Computed values

PBE gives cupric oxide [P42/mmc] (at 2 GPa) a cell volume per atom of 11.0 Å³ per atom. When CuO (C2/c) at ambient pressure is measured, the volume is 10.13 Å³/atom (diffraction).